Computed values

HfCoNiSi2 (space group I-4m2), +3% uniaxial strain along [001] by PBE → calculated band-gap energy 0.0 eV
AlB2N3 (space group P6_3/mmc) by LDA → calculated band-gap energy 2.2 eV
Fe2RhCo (space group Cmmm) by PW91 → calculated band-gap energy 0.0 eV
Ta2TiVC4 (space group P2/m), +2% biaxial strain in the (001) plane by PBEsol → calculated band-gap energy 0.0 eV
stannite CuZn2GaS4, +2% uniaxial strain along [001] by HSE06+D3(BJ) → calculated band-gap energy 2.7 eV
2H-indium arsenide by HSE06 → calculated band-gap energy 0.2 eV [experiment: InAs (wurtzite, P63mc): band gap = 0.48 eV (nanostructure, 10 K, polarized photocurrent spectroscopy)]
wurtzite ZnS (space group P63mc) by PBE0 → calculated band-gap energy 4.0 eV [experiment: band gap = 3.91 eV (2H, 2 K, gap at Gamma)]
Hf2Ti3N5 (space group R-3m) by PW91 → calculated band-gap energy 0.0 eV
RuVO4 (space group Cmmm), on the lattice of RuNbO4 by LAK → calculated band-gap energy 0.0 eV
Pt2NiCd (space group C2/m), +1% biaxial strain in the (010) plane, other dimensions held by LDA (VWN) → calculated band-gap energy 0.0 eV
Sr2PbTiO6 (space group Fm-3m) by PBEsol → calculated band-gap energy 2.0 eV
CaPd2P2 (space group I4/mmm) by PBEsol → calculated band-gap energy 0.0 eV [experiment: band gap = 0 eV (ThCr2Si2 type, a metal, no gap)]